Calculated properties

r²SCANh run on zinc titanium oxide (Zn10Ti19O48) [P1, no. 1] finished: calculated band-gap energy = 4.19 eV
r2SCAN run on ErPt5Ga2 [I4/mmm], (114) surface finished: γ_surf = 1.40 J m⁻²
r2SCAN run on AgAsO3 [P6322, no. 182] finished: E_f = -0.98 eV per atom
r²SCAN+D4 run on AlMo3Si2ON8H3 [Cm, no. 8], (010) facet finished: VBM depth below vacuum = 4.97 eV
r2SCAN run on gallium zirconium nitride (GaZr3N2) [P63/mmc, no. 194], (10-12) facet finished: γ_surf = 1.73 J m⁻²
r2SCAN run on β-Li2TiO3 [C2/c] finished: volume per atom = 8.8 Å³/atom; vs experimental value: volume = 8.86 Å³/atom (diffraction)
HSE06 run on LaY2In3O9 [P63] finished: magnetic moment per atom = 0.00 Bohr magnetons per atom
HSE06 run on Hg5Zn3S8 [I-4m2] finished: calculated band-gap energy = 1.24 eV
HSE06 run on thallium cadmium oxide (Tl2CdO2) [R-3m, no. 166] finished: calculated band-gap energy = 1.13 eV
r²SCAN+rVV10 run on HfGe7Se16 [P-4, no. 81], (101) facet finished: γ_surf = 0.52 J m⁻²
derived from HSE06 and from a hydrogen-like model (on r²SCAN's band mass) run on Zn4SeS3 [R3m], Li on Zn's site finished: energy distance of the dopant acceptor level from the valence or conduction band edge, whichever is closer = 0.13 eV
r2SCAN run on YbGa3 [P63/mmc] finished: average surface energy of the equilibrium crystal shape = 0.98 J m⁻², surface area fraction of the dominant form on the equilibrium crystal shape = 45 %, equilibrium morphology flatness = 1, elongation of the Wulff polyhedron = 1, equilibrium crystal shape (ECS) sphericity Ψ = 0.96, energy of formation for a particle 5 nanometres in size = -0.343 eV per atom
r2SCAN run on RbYO2 [R-3m] finished: D_calc = 5.02 g/cm^3, cohesive energy of the solid = 5.59 eV per atom
r2SCAN run on intermetallic CaRh2Ga2 [I4/mmm, no. 139], (114) facet finished: γ_surf = 1.32 J m⁻²
r2SCAN run on CrIr3 [I4/mmm] finished: magnetic moment per atom = 0.00 Bohr magnetons per atom
HSE06 run on sodium mercury telluride (Na6HgTe3) [I4/mmm, no. 139] finished: calculated band-gap energy = 1.73 eV
PBEsol run on In27As26I [F-43m, no. 216] finished: bulk modulus B0 = 52 GPa
r2SCAN run on intermetallic MoBe2 [I4/mmm, no. 139], (110) facet finished: γ_surf = 2.31 J m⁻²
r2SCAN run on NbIrSi [F-43m] finished: calculated band-gap energy = 0.70 eV
r²SCAN+rVV10 run on B2TeF6 [P21, no. 4] finished: modulus of elasticity in shear = 3 GPa, Young modulus = 9 GPa
r2SCAN run on InTaF6 [Ia-3] finished: D_calc = 4.82 g/cm^3, decomposition energy ΔEd (compound minus competing phases) = -60 meV/atom, cohesive energy of the solid = 5.08 eV per atom
r2SCAN run on cesium palladium selenide (Cs2Pd3Se4) [Fmmm, no. 69] finished: magnetic moment per atom = 0.00 Bohr magnetons per atom
r2SCAN run on Ca2Sc5O9 [C2/m], (001) surface finished: γ_surf = 1.37 J m⁻²
r²SCAN+rVV10 run on CsAgI2 [Pcca] finished: E_f = -1.03 eV per atom
r2SCAN run on ordered OsSn0.5Si1.5 [C2221, no. 20] finished: E_f = -0.17 eV per atom
r2SCAN run on Pm31AsN30 [R-3, no. 148] finished: D_calc = 7.92 g/cm^3, decomposition energy ΔEd (compound minus competing phases) = 37 meV/atom
r2SCAN run on Mg13Al2O16 [C2/m] finished: E_f = -2.95 eV per atom
r2SCAN run on barium cadmium oxide (Ba3Cd4O7) [C2/m, no. 12] finished: E_f = -1.94 eV per atom
r2SCAN run on AgCO3 [Cmcm, no. 63] finished: D_calc = 4.09 g/cm^3, decomposition energy ΔEd (compound minus competing phases) = 32 meV/atom, cohesive energy of the solid = 4.67 eV per atom
HSE06 run on cubic LaAlO3 finished: volume per atom = 10.8 Å³/atom; vs experimental value: volume = 11.11 Å³/atom (diffraction)
r2SCAN run on lead titanium iridium oxide (Pb4TiIr3O14) [R-3m, no. 166] finished: modulus of elasticity in shear = 90 GPa, Young modulus = 230 GPa
PBEsol run on RaAcS2 [R-3m], (10-17) surface finished: γ_surf = 0.61 J m⁻²